Computed values

Compound; Space group; measured; Functional; Vibrationally corrected r²SCAN+U equilibrium volume at 300 K [Å^3/atom]
AlWO4; P21/c; AlWO4 (C2/m): volume = 9.78 Å³/atom (diffraction); r2SCAN+U, at 300 K with vibrations; 9.98
spinel Fe2GeO4; -; volume = 10.63 Å³/atom (diffraction); r2SCAN+U, at 300 K with vibrations; 10.83